Calculated properties

When HfNiSi in F-43m is calculated with r2SCAN meta-GGA, the volume is 15.8 Å³ per atom.
When Au₃Ge₃Li₁₀Te₂ in R3m, rhombohedral is calculated with r2SCAN meta-GGA, the volume is 17.5 Å³ per atom.
When ScNbN2 in P21/m (no spin) is calculated with r2SCAN meta-GGA, the volume is 10.9 Å³ per atom.
When FGaKO₄P in Pna2₁, orthorhombic is calculated with r2SCAN meta-GGA, the volume is 13.1 Å³ per atom.
We ran r2SCAN meta-GGA on Be₂CGa in R-3m, rhombohedral and found that its volume is 9.7 Å³ per atom.
When GeLiMg₃Pd₃Sb₂ in Imm2, orthorhombic is calculated with r2SCAN+rVV10, the volume is 18.3 Å³ per atom.
We ran r2SCAN meta-GGA on Ac₃Os in R-3, rhombohedral and found that its volume is 42.2 Å³ per atom.
We ran r2SCAN meta-GGA on ReSi₄V₁₁ in I-42m, tetragonal and found that its volume is 12.8 Å³ per atom.
We ran r2SCAN meta-GGA on C₁₂LiNa in P-6m2, hexagonal and found that its volume is 9.3 Å³ per atom.
When Hg₂Se₆Ta₃ in P-3m1, trigonal is calculated with r2SCAN+rVV10, the volume is 23.0 Å³ per atom.
When MgSnVO3F3 in Pca21 is calculated with r2SCAN meta-GGA, the volume is 11.2 Å³ per atom.
We ran r2SCAN meta-GGA on AsNa in Immm, orthorhombic and found that its volume is 22.8 Å³ per atom.
We ran r2SCAN+rVV10 on HfS₅Y₂ in Pnma, orthorhombic and found that its volume is 20.0 Å³ per atom. Experimentally, it has a volume of 19.96 Å³/atom (diffraction).
We ran r2SCAN meta-GGA on Ta6Nb4O7 in I4/mmm and found that its volume is 13.3 Å³ per atom.
When AuCaSn in F-43m, cubic is calculated with r2SCAN meta-GGA, the volume is 26.0 Å³ per atom. When AuCaSn (Pnma) is measured, the volume is 23.54 Å³/atom (diffraction).
When TiNb2 in P21/m is calculated with r2SCAN+rVV10, the volume is 17.6 Å³ per atom.
We ran r2SCAN meta-GGA on Ta2O3F3 in I213 and found that its volume is 15.5 Å³ per atom.
When Al₃B₈ in Fmmm, orthorhombic is calculated with DFT (PBEsol), the volume is 8.8 Å³ per atom.
We ran HSE06 hybrid DFT on CaAlTiN3 in Cc and found that its volume is 13.0 Å³ per atom.
When HgS₂Tl₂ in P-1, triclinic is calculated with r2SCAN meta-GGA, the volume is 29.2 Å³ per atom.
We ran r2SCAN meta-GGA on C₄TaW₃ in P-6m2, hexagonal and found that its volume is 10.7 Å³ per atom.
We ran r2SCAN+rVV10 on Cd₅Cs₂Se₈Sn in P-42m, tetragonal and found that its volume is 30.8 Å³ per atom.
We ran r2SCAN meta-GGA on Hf₃N₃O in Pm-3m, cubic and found that its volume is 12.3 Å³ per atom.
When Ru₂Ta₃ in Cmmm, orthorhombic is calculated with r2SCAN meta-GGA, the volume is 16.1 Å³ per atom.
When InKO₈W₂ in P-3m1, trigonal is calculated with r2SCAN meta-GGA, the volume is 17.8 Å³ per atom. When InKO8W2 (P-3c1) is measured, the volume is 17.56 Å³/atom (diffraction).
We ran r2SCAN meta-GGA on P₂Sn₂Sr in R-3m, rhombohedral and found that its volume is 26.2 Å³ per atom.
When Cs4ZnBeSn2Te8 in P42/nnm is calculated with r2SCAN+rVV10, the volume is 37.1 Å³ per atom.
When CdSi5As2 in P-4m2 is calculated with r2SCAN+rVV10, the volume is 21.8 Å³ per atom.
When AlBO₃ in P-62c, hexagonal is calculated with r2SCAN meta-GGA, the volume is 8.4 Å³ per atom. As measured, AlBO3 (R-3c) has a volume of 7.91 Å³/atom (diffraction).
When B₂Mo in P6₃/mmc, hexagonal is calculated with r2SCAN meta-GGA, the volume is 9.5 Å³ per atom. Measurements on B2Mo (P6/mmm) find a volume of 8.14 Å³/atom (diffraction).
We ran r2SCAN+U on CuFeO2 in I-42d and found that its volume is 11.7 Å³ per atom. In experiments on CuFeO2 (R-3m), the volume is 11.41 Å³/atom (diffraction).
When O₂₃Zr₁₂ in P1, triclinic is calculated with r2SCAN meta-GGA, the volume is 12.1 Å³ per atom.